Within DFT-HSE06, Zr4GaSnC2 in No. 187 is found to have a ΔEf of -0.91 eV per atom.

CaLuNi2As2 in No. 164 was studied in MS1 (remark: doubtful: it includes the strain energy of another functional's geometry), where its ΔEf equals -0.92 eV per atom.

Within PET-OMat-S (machine-learned potential), SnP in No. 12 (remark: doubtful: it includes the strain energy of another functional's geometry) is found to have a ΔEf of 0.04 eV per atom.

Within DFT-r2SCAN, BaBe2As2 in No. 139 is found to have a ΔEf of -0.78 eV per atom.

Within DFT-HSE06, Ta4WV in P4/mmm (remark: doubtful: it includes the strain energy of another functional's geometry) is found to have a ΔEf of -0.03 eV per atom.

In2AlAs2Sb in Cm was studied in DFT-r2SCAN, where its ΔEf equals -0.37 eV per atom.

LiCa2AgF6 in R3 was studied in PBEsol+D3(BJ), where its ΔEf equals -3.22 eV per atom.

Co2HfSi2 in No. 139 was studied in OFR2, where its ΔEf equals -0.75 eV per atom.

InBiSe in No. 11 was studied in rVV10, where its ΔEf equals -0.26 eV per atom.

Ti2NbAl5 in No. 139 was studied in SCAN+rVV10 (remark: doubtful: it includes the strain energy of another functional's geometry), where its ΔEf equals -0.43 eV per atom.

Within DFT-r2SCAN, HfMoNi2Ge4 in No. 99 is found to have a ΔEf of -0.30 eV per atom.

Within MACE-MPA-0 (machine-learned potential), BeHgMgTe3 in No. 44 is found to have a ΔEf of -0.42 eV per atom.

Sn2CP4 in Aea2 was studied in PET-OMat-S (machine-learned potential), where its ΔEf equals 0.38 eV per atom.

PbGeSi6 in No. 38 was studied in PET-OMat-S (machine-learned potential), where its ΔEf equals 0.19 eV per atom.

Hf3Zr3As3PN2 in No. 8 was studied in DFT-r2SCAN, where its ΔEf equals -1.42 eV per atom.

Within DFT-HSE06, BaRuFeS6 in No. 187 is found to have a ΔEf of -0.46 eV per atom.

Within HSE06+D3(BJ), ZrSn3Se8 in No. 166 is found to have a ΔEf of -0.66 eV per atom.

NaGaGe in No. 194 was studied in DFT (LDA), where its ΔEf equals -0.14 eV per atom.

ZrNbMo2N4 in No. 25 was studied in DFT-HSE06 (remark: doubtful: it includes the strain energy of another functional's geometry), where its ΔEf equals -0.91 eV per atom.

Within DFT-HSE06, HfNbRuZn in No. 139 is found to have a ΔEf of -0.30 eV per atom.

Within MS0, WPtS3Se in P3m1 (remark: doubtful: it includes the strain energy of another functional's geometry) is found to have a ΔEf of -0.31 eV per atom.

TaRuAgNi in No. 47 was studied in DFT (LDA), where its ΔEf equals -0.06 eV per atom.

CaCu2SiO4 in I-42m was studied in DFT-HSE06 (remark: doubtful: it relaxed to a cell whose proportions differ from the given one's by over 8%), where its ΔEf equals -1.98 eV per atom.

antifluorite Na2S in Fm-3m was studied in r²SCAN+D3(BJ) (remark: doubtful: it includes the strain energy of another functional's geometry), where its ΔEf equals -1.34 eV per atom. Measurements on it find a formation enthalpy of -365 kJ/mol (298 K, thermochemical tables).